Simulation summary

## 2H-BaNiO3 (P6_3/mmc, #194)
rev-vdW-DF2 results
atomic volume: 13.5 A^3/atom
lab value: volume 13.20 Å³/atom (diffraction)

## tetragonal Cd2SnSiP4 (I-4, #82)
mBEEF results
CBM effective mass: 0.14 m0

## trigonal Ga2Al2N3P (P3m1, #156), +0.8% equibiaxial strain in (0001)
PET-OMat-S (machine-learned potential) results
frequency of the lowest Γ-point optical mode (negative values denote imaginary frequencies): 78.61 1/cm

## tetragonal Rh3CuNi4 intermetallic (P4/mmm, #123)
r2SCAN+SOC results
net magnetic moment μ: 0.73 μ_B/atom

## AlB4N5 (I-4), at 6 GPa
DFT (r2SCAN) results
frequency of the lowest Γ-point optical mode (negative values denote imaginary frequencies): 470.1 1/cm
average κL at 300 K: 198.1 W/(m K)
lattice thermal conductivity perpendicular to the c axis at 300 K: 198.6 W/(m K)
κL along the c axis at 300 K: 197.0 W/(m K)
isotropic average of the lattice thermal conductivity tensor at 300 K in the absence of isotopic disorder: 215.4 W/(m K)

## trigonal Sr3Ag2Mg2P4 (strontium silver magnesium phosphide) (P-3m1, #164), -1% equibiaxial strain in (10-10)
hybrid DFT (HSE06) results
theoretical energy gap: 0.77 eV

## tetragonal Zn2SnSiAs4 (I-42m, #121)
DFT (r2SCAN) results
hole conductivity effective mass (directional harmonic mean): 0.107 m0

## stannite Cu2CdSnS4
DFT (LDA) results
frequency of the lowest Γ-point optical mode (negative values denote imaginary frequencies): 62.59 1/cm

## tetragonal CuGaCl4 (copper gallium chloride) (I-4, #82), +1% equibiaxial strain in (001)
DFT (r2SCAN) results
static dielectric constant: 4.8

## orthorhombic Hf2N2Te (Immm, #71)
DFT (r2SCAN) results
atomic volume: 19.0 A^3/atom

## trigonal Cd2Zn2SSe3 (P3m1, #156)
hybrid DFT (HSE06) results
atomic volume: 25.2 A^3/atom

## cubic Ba2TiPtO6 (barium titanium platinum oxide) (Fm-3m, #225)
DFT (PBEsol) results
GH: 96.42 GPa
Young's modulus E in the Hill approximation: 245.8 GPa
second-order elastic constant C11: 313.5 GPa
second-order elastic constant C12: 115.6 GPa
second-order elastic constant C44: 94.75 GPa

## monoclinic Mg3Zn3HfO8 (magnesium zinc hafnium oxide) (C2/m, #12)
DFT (PBEsol) results
GH: 71.64 GPa
Young's modulus E in the Hill approximation: 183.6 GPa
ν_VRH: 0.282
polycrystalline longitudinal sound velocity: 6.251 km/s
transverse elastic wave velocity in the polycrystal: 3.446 km/s

## orthorhombic CaS3 (calcium sulfide) (Aea2, #41)
hybrid DFT (HSE06) results
CBM effective mass: 0.72 m0

## Nb4RuAlN2 (P-6m2)
PET-MAD-S 1.6 (machine-learned potential) results
E_f: -0.75 eV atom⁻¹

## cubic TaCr2Mn intermetallic (F-43m, #216), +2.4% equibiaxial strain in (111)
DFT (PBEsol) results
remark: without LO-TO splitting
ω_max(Γ): 280 1/cm

## NiW3B4 (Cm), +5.4% shear strain between [100] and [010]
DFT (PBEsol) results
frequency of the lowest Γ-point optical mode (negative values denote imaginary frequencies): 96.01 1/cm

## trigonal MgZnO2 (magnesium zinc oxide) (P3m1, #156)
SCAN results
atomic volume: 11.7 A^3/atom

## tetragonal BaRu2AsP (I4mm, #107)
hybrid DFT (HSE06) results
mean density of states in a window of roughly ±0.2 eV centred on EF: 0.251 states/eV per atom

## tetragonal NbPt3 intermetallic (I4/mmm, #139)
MS-B86bl results
remark: doubtful: it includes the strain energy of another functional's geometry
E_f: -0.72 eV atom⁻¹

## monoclinic Cu2SiSTeSe (P2_1, #4)
PET-MAD-S 1.6 (machine-learned potential) results
GH: 28.24 GPa
Young's modulus E in the Hill approximation: 74.33 GPa
ν_VRH: 0.316
polycrystalline longitudinal sound velocity: 4.509 km/s
transverse elastic wave velocity in the polycrystal: 2.339 km/s
elastic Debye temperature θD: 282.0 K

## tetragonal KCsO (potassium cesium oxide) (P4/nmm, #129)
DFT (LDA) results
E_f: -1.00 eV atom⁻¹

## Al2S2Te (I41md)
r2SCAN+D4 results
CBM effective mass: 0.46 m0

## monoclinic HfZr3Al4 intermetallic (Cm, #8)
hybrid DFT (HSE06) results
E_f: -0.53 eV atom⁻¹

## tetragonal Ba4CaS5 (barium calcium sulfide) (I4/mmm, #139)
DFT (r2SCAN) results
CBM effective mass: 0.47 m0

## YSc2InN4 (Pmm2), +2% biaxial strain in the (010) plane
SCAN0 results
theoretical energy gap: 2.74 eV

## hexagonal NbRu2 intermetallic (P-6m2, #187)
hybrid DFT (HSE06) results
remark: without LO-TO splitting
ω_max(Γ): 258 1/cm

## monoclinic Sn2Ge3Se6 (C2, #5)
HSE03 results
atomic volume: 26.2 A^3/atom

## CaHfV2O8 (I-4m2)
DFT (PBEsol) results
remark: without LO-TO splitting
ω_max(Γ): 908 1/cm

## eta-AuSn4 (Ccce, #68), -0.8% [100] uniaxial strain
PET-OMAD-S (machine-learned potential) results
frequency of the lowest Γ-point optical mode (negative values denote imaginary frequencies): 34.42 1/cm

## rhombohedral CsRbH2 (cesium rubidium hydride) (R3m, #160)
PBEsol+D4 results
hole conductivity effective mass (directional harmonic mean): 0.677 m0
GH: 7.93 GPa
Young's modulus E in the Hill approximation: 19.51 GPa
second-order elastic constant C11: 21.41 GPa
second-order elastic constant C12: 8.41 GPa

## tetragonal Hg2GeSiAs4 (I-42m, #121), in the Cd2GeSiAs4 lattice
r2SCAN+SOC results
mean density of states in a window of roughly ±0.2 eV centred on EF: 0.141 states/eV per atom